Calculated properties

compound; symmetry; method; result; observed
Sr2PbO4 (strontium orthoplumbate); #14; vdW-DF3-opt1; calculated band gap 1.53 eV; Sr2PbO4 (orthorhombic Pbam): band gap = 1.75 eV (powder, 300 K, UV-Vis diffuse reflectance)
CoFe3Ta2; #194; PBEsol; "density 13.18 g/cm³; mean distance to the nearest neighbour 2.466 Å; lattice constant a 4.683 Å; lattice constant c 7.808 Å; mean distance from the Ta site to its 16 nearest neighbours 2.794 Å"; -